Calculated properties

1. cubic zirconium dodecaboride (Fm-3m): revTPSS shear modulus of a randomly oriented polycrystal 212 GPa, Young's modulus of a randomly oriented polycrystal 492 GPa, orientation-averaged Poisson's ratio 0.159, C$_{11}$ 447 GPa, C$_{12}$ 138 GPa, C$_{13}$ 138 GPa [experimental value: C11 = 443 GPa (low-temperature measurement), C12 = 129 GPa (low-temperature measurement)]
2. orthorhombic lead hafnate (Pbam): r2SCAN shear modulus of a randomly oriented polycrystal 80.9 GPa, Young's modulus of a randomly oriented polycrystal 204 GPa, orientation-averaged Poisson's ratio 0.258, C$_{11}$ 211 GPa, C$_{12}$ 94.1 GPa, C$_{13}$ 65.7 GPa